Crystal & Symmetry & Case & Theory & Result & measured \\
\hline
Ga4Al2P3As3 & No. 6 & - & PBEsol+D3(BJ) & computed widest gap near the Fermi level 1.157 eV; computed gap between filled and empty levels 1.157 eV & - \\
CsBiO2 & No. 15 & substitutional lead impurity at the bismuth site, 1 out of 8 & DFT-HSE06 & computed widest gap near the Fermi level 2.012 eV; computed gap between filled and empty levels 1.325 eV; net spin moment of the cell 1 μB; largest spin moment on one atom 0.185 μB & - \\
scheelite-type YVO4 & - & substitutional lanthanum impurity at the yttrium site, 1 out of 4 & DFT-r2SCAN & computed widest gap near the Fermi level 3.190 eV; computed gap between filled and empty levels 3.190 eV & undoped YVO4 (zircon, I41/amd): band gap = 3.8 eV (single crystal, optical absorption and reflectance) \\
CsYMnBr6 & No. 149 & substitutional barium impurity at the cesium site, 1 out of 6 & DFT-HSE06 & computed widest gap near the Fermi level 4.543 eV; computed gap between filled and empty levels 0.132 eV; net spin moment of the cell 31 μB; largest spin moment on one atom 4.687 μB & - \\